Task: estimate the r2SCAN+U result for FePtO4 (Cmmm).
Answer: shear modulus 83.7 GPa, Young's modulus 220 GPa, Poisson ratio 0.32, density 8.13 g/cm³, hydrostatic bulk modulus 193 GPa and universal anisotropy index 3.4

Task: estimate the r²SCAN result for Cu1 Sr2 Zn7 (P-4m2).
Answer: shear modulus 18.7 GPa, Young's modulus 50.5 GPa, Poisson ratio 0.35, density 5.86 g/cm³, hydrostatic bulk modulus 57.4 GPa and universal anisotropy index 1.0

Q: What does r²SCAN give for Mn2AlSi (Pmmm)?
A: The shear modulus is 84.3 GPa, the Young's modulus is 203 GPa, the Poisson ratio is 0.21, the density is 5.28 g/cm³, the hydrostatic bulk modulus is 114 GPa and the universal anisotropy index is 0.65.

Task: estimate the r2SCAN+rVV10 result for Bi3 Sb2 Te2 (C2/m).
Answer: shear modulus 12.7 GPa, Young's modulus 34.4 GPa, Poisson ratio 0.35, density 7.68 g/cm³, hydrostatic bulk modulus 38.7 GPa and universal anisotropy index 2.0

Task: estimate the r2SCAN+U result for As1 O2 V1 (C2/m).
Answer: shear modulus 59.2 GPa, Young's modulus 155 GPa, Poisson ratio 0.31, density 5.33 g/cm³, hydrostatic bulk modulus 129 GPa and universal anisotropy index 1.3

Task: estimate the r2SCAN+U result for Ca2 Mn3 O8 (C2/m).
Answer: shear modulus 64.9 GPa, Young's modulus 169 GPa, Poisson ratio 0.30, density 4.13 g/cm³, hydrostatic bulk modulus 143 GPa and universal anisotropy index 0.68
Experimentally, Ca2 Mn3 O8 (C2/m) has a bulk modulus of 136.8 GPa (monoclinic layered, 290 K, high-pressure neutron powder diffraction).

Task: estimate the r2SCAN+rVV10 result for C10H24Cl4CuN4S2 (P-1).
Answer: shear modulus 7.9 GPa, Young's modulus 20.5 GPa, Poisson ratio 0.30, density 1.71 g/cm³, hydrostatic bulk modulus 13.9 GPa and universal anisotropy index 9.2

Q: What does r²SCAN give for YCuOS (P4/nmm)?
A: The shear modulus is 42.6 GPa, the Young's modulus is 112 GPa, the Poisson ratio is 0.31, the density is 5.50 g/cm³, the hydrostatic bulk modulus is 97.5 GPa and the universal anisotropy index is 0.89.

Q: What does r²SCAN give for Au3 Ca1 Pd2 (P6/mmm)?
A: The shear modulus is 45.3 GPa, the Young's modulus is 121 GPa, the Poisson ratio is 0.33, the density is 12 g/cm³, the hydrostatic bulk modulus is 121 GPa and the universal anisotropy index is 0.18.

Q: What does r²SCAN give for K1 Lu1 S2 (R-3m)?
A: The shear modulus is 33.4 GPa, the Young's modulus is 82.0 GPa, the Poisson ratio is 0.23, the density is 4.68 g/cm³, the hydrostatic bulk modulus is 49.7 GPa and the universal anisotropy index is 0.44.

Task: estimate the r²SCAN result for HfZrFe2Ir2Al2 (P-4m2).
Answer: shear modulus 122 GPa, Young's modulus 308 GPa, Poisson ratio 0.26, density 11.6 g/cm³, hydrostatic bulk modulus 211 GPa and universal anisotropy index 0.01

Q: What does r²SCAN give for Al1 Si2 Sr1 (P-3m1)?
A: The shear modulus is 39.1 GPa, the Young's modulus is 96.3 GPa, the Poisson ratio is 0.23, the density is 3.10 g/cm³, the hydrostatic bulk modulus is 57.9 GPa and the universal anisotropy index is 0.62.

Q: What does r2SCAN+rVV10 give for La3HfAs4 (Cmmm)?
A: The shear modulus is 51.5 GPa, the Young's modulus is 128 GPa, the Poisson ratio is 0.25, the density is 7.04 g/cm³, the hydrostatic bulk modulus is 84.7 GPa and the universal anisotropy index is 1.0.

Task: estimate the r²SCAN result for Ag1 Ga1 Sc1 (P-6m2).
Answer: shear modulus 49.8 GPa, Young's modulus 127 GPa, Poisson ratio 0.27, density 6.71 g/cm³, hydrostatic bulk modulus 90.0 GPa and universal anisotropy index 0.27

Task: estimate the r²SCAN result for Fe3 Ni7 (C2/m).
Answer: shear modulus 96.2 GPa, Young's modulus 250 GPa, Poisson ratio 0.30, density 8.78 g/cm³, hydrostatic bulk modulus 206 GPa and universal anisotropy index 0.93

Task: estimate the r2SCAN+rVV10 result for Ba4 Sr1 Te5 (R-3m).
Answer: shear modulus 19.3 GPa, Young's modulus 48.5 GPa, Poisson ratio 0.26, density 5.05 g/cm³, hydrostatic bulk modulus 33.1 GPa and universal anisotropy index 1.5

Q: What does r²SCAN give for P1 Ta2 (Pnnm)?
A: The shear modulus is 118 GPa, the Young's modulus is 304 GPa, the Poisson ratio is 0.28, the density is 13.8 g/cm³, the hydrostatic bulk modulus is 233 GPa and the universal anisotropy index is 0.22.

Task: estimate the r²SCAN result for Ti4MnCu3 (P4/mmm).
Answer: shear modulus 51.4 GPa, Young's modulus 138 GPa, Poisson ratio 0.35, density 6.47 g/cm³, hydrostatic bulk modulus 148 GPa and universal anisotropy index 0.36

Task: estimate the r²SCAN result for Hf1 In3 Zr5 (P63/mcm).
Answer: shear modulus 51.5 GPa, Young's modulus 133 GPa, Poisson ratio 0.29, density 8.12 g/cm³, hydrostatic bulk modulus 106 GPa and universal anisotropy index 0.37

Q: What does r2SCAN+rVV10 give for C5H8N6O (P-1)?
A: The shear modulus is 10.5 GPa, the Young's modulus is 26.5 GPa, the Poisson ratio is 0.26, the density is 1.64 g/cm³, the hydrostatic bulk modulus is 14.2 GPa and the universal anisotropy index is 9.0.

Q: What does r²SCAN give for Rh4GeSb3 (Pm)?
A: The shear modulus is 65.9 GPa, the Young's modulus is 173 GPa, the Poisson ratio is 0.31, the density is 9.93 g/cm³, the hydrostatic bulk modulus is 151 GPa and the universal anisotropy index is 0.61.

Task: estimate the r²SCAN result for Cu1 Ga2 Zr1 (Cmcm).
Answer: shear modulus 50.2 GPa, Young's modulus 133 GPa, Poisson ratio 0.32, density 7.66 g/cm³, hydrostatic bulk modulus 124 GPa and universal anisotropy index 4.2

Q: What does r2SCAN+rVV10 give for Mg1 O1 Sr3 (Pm-3m)?
A: The shear modulus is 19.4 GPa, the Young's modulus is 49.0 GPa, the Poisson ratio is 0.26, the density is 3.42 g/cm³, the hydrostatic bulk modulus is 34.6 GPa and the universal anisotropy index is 1.7.

Q: What does r²SCAN give for LaIr4Sn6 (I-42m)?
A: The shear modulus is 60.6 GPa, the Young's modulus is 158 GPa, the Poisson ratio is 0.30, the density is 11.2 g/cm³, the hydrostatic bulk modulus is 133 GPa and the universal anisotropy index is 0.50.